Simulation summary

When Li3Ni7TiO11 in P1 is calculated with DFT (r2SCAN), the bulk modulus K is 170 GPa.
We ran r2SCAN+rVV10 with the gap of HSE06, with independent particles on ordered In<sub>0.25</sub>Al<sub>0.75</sub>As in I-42m and found that its largest principal refractive index in the long-wavelength limit is 2.95 and its effective single-oscillator energy is 4.7 eV.
When ordered Cd<sub>0.5</sub>Zn<sub>0.5</sub>Sb<sub>2</sub> in P4<sub>1</sub> is calculated with r2SCAN+rVV10, the D<sub>calc</sub> is 5.60 g/cc, the energy above the convex hull of competing phases is 30 meV per atom and the cohesive energy per atom is 2.39 eV atom⁻¹.
We ran DFT (r2SCAN) on InCaSi in P3m1 and found that its cell volume per atom is 25.1 A^3/atom.
We ran DFT (r2SCAN) on Pd<sub>6</sub>ZrY (001) in P4/mmm and found that its surface energy γ is 1.65 J/m².
We ran r2SCAN+rVV10 on RuTeSe in P2<sub>1</sub>3 and found that its cell volume per atom is 19.8 A^3/atom.
When Sn<sub>3</sub>AlSr<sub>2</sub> in R3m is calculated with DFT (r2SCAN), the magnetization M is 0.00 Bohr magnetons per atom.
We ran DFT (r2SCAN) on Ti<sub>2</sub>Ba<sub>2</sub>O<sub>5</sub> in P4/mmm and found that its maximum local moment m<sub>max</sub> is 0.32 μ_B, its μ_0M_s is 0.00 T, its magnitude of the spin polarisation P at the Fermi energy is 0.00 % and its lowest energy among non-FM spin configurations, referenced to FM is -14 meV per magnetic atom.
We ran DFT (r2SCAN) on WTaB<sub>2</sub> in I4<sub>1</sub>md and found that its cell volume per atom is 10.8 A^3/atom.
We ran DFT (r2SCAN) on the (201) surface of TaPt3 in Pmmn and found that its workfunction is 5.10 eV.
We ran DFT (r2SCAN) on GaSbSe<sub>3</sub> in R3m and found that its clamped-ion permittivity ε<sub>∞</sub> computed with the r2SCAN functional is 12.19.
When Fe3Co2Ir3 in R-3m is calculated with DFT (r2SCAN), the D<sub>calc</sub> is 13.73 g/cc, the energy above the convex hull of competing phases is 59 meV per atom, the cohesive energy per atom is 5.71 eV atom⁻¹ and the N(E<sub>F</sub>) is 0.58 per eV per atom.
When Pd3AuO4 in Cmmm is calculated with DFT (r2SCAN), the heat of formation is -0.42 eV atom⁻¹.
We ran DFT (r2SCAN) on FeMnB<sub>6</sub> in Cm and found that its shear modulus μ is 193 GPa and its Young modulus is 464 GPa.
When PdGe2O6 in P-31m is calculated with hybrid DFT (HSE06), the heat of formation is -1.11 eV atom⁻¹.
We ran hybrid DFT (HSE06) on SnP<sub>2</sub>O<sub>7</sub> in P6<sub>3</sub>/m and found that its heat of formation is -2.15 eV atom⁻¹.
We ran hybrid DFT (HSE06) on Cu2Pt4SiB2S10 in Pmna and found that its theoretical smallest valence-to-conduction band separation at the same k-point is 1.74 eV.
We ran DFT (r2SCAN) on BiLa<sub>2</sub>Li<sub>3</sub>Te<sub>2</sub>O<sub>12</sub> in I4<sub>1</sub>22 (temperature: 300) and found that its largest principal value of the r2SCAN BTE lattice thermal conductivity tensor at 300 K is 1.24 W m⁻¹ K⁻¹, its isotope-pure κ<sub>ph</sub> at T = 300 K, averaged over directions (BTE, r2SCAN) is 1.18 W m⁻¹ K⁻¹, its 4-phonon to total scattering rate ratio for heat-carrying modes (phonon BTE, r2SCAN, 300 K) is 15.8 %, its phonon mean-free-path at a normalised accumulated thermal conductivity of 0.5 at 300 K (Peierls–Boltzmann equation, r²SCAN) is 12.3 nm, its lattice thermal conductivity along the a axis at 300 K from the Boltzmann transport equation with r2SCAN is 1.13 W m⁻¹ K⁻¹ and its lattice thermal conductivity along the b axis at 300 K (BTE, r2SCAN) is 1.13 W m⁻¹ K⁻¹.
We ran DFT (r2SCAN) on Ga<sub>3</sub>GeSbAs<sub>2</sub> (110) in Imm2 and found that its surface energy γ is 0.73 J/m².
When the (100) surface of BeSiN2 in Pca21 is calculated with r2SCAN+rVV10, the surface energy γ is 3.22 J/m².
We ran hybrid DFT (HSE06) on orthorhombic perovskite MnLaO<sub>3</sub> and found that its HSE06-calculated scattering efficiency S of the strongest Raman band above 50 cm⁻¹ is 1280.5 10⁻⁹ per cm and steradian, its sum of HSE06 scattering efficiencies of all Raman peaks above 50 cm⁻¹ excluding longitudinal optical phonons is 3657.0 10⁻⁹ per cm and steradian, its area of the dominant Raman line normalised to that of the whole spectrum, from the HSE06 hybrid functional is 35 % and its highest Γ-point phonon frequency without LO–TO splitting (HSE06) is 665 cm-1. In experiments on MnLaO3 (Pnma), the highest zone-centre phonon is 612.3 cm⁻¹ (polycrystal, 295 K, polarized micro-Raman).
When ZnAg<sub>2</sub>GeTe<sub>4</sub> in I-42m is calculated with r2SCAN+rVV10 (remark: without scattering by electrons), the lattice thermal conductivity along the a axis at 300 K from the Boltzmann transport equation with r2SCAN is 1.55 W m⁻¹ K⁻¹, the lattice thermal conductivity along the b axis at 300 K (BTE, r2SCAN) is 1.55 W m⁻¹ K⁻¹, the phonon thermal conductivity along the c axis at 300 K from r2SCAN Boltzmann transport calculations is 1.04 W m⁻¹ K⁻¹, the isotope-pure κ<sub>ph</sub> at T = 300 K, averaged over directions (BTE, r2SCAN) is 1.39 W m⁻¹ K⁻¹ and the largest principal value of the r2SCAN BTE lattice thermal conductivity tensor at 300 K is 1.55 W m⁻¹ K⁻¹.
When the (110) surface of LaYTi2O5S2 in I4mm is calculated with DFT (r2SCAN), the surface energy γ is 0.95 J/m².
We ran DFT (PBEsol) on In<sub>3</sub>Ag (210) in Pm-3m and found that its surface energy γ is 0.45 J/m².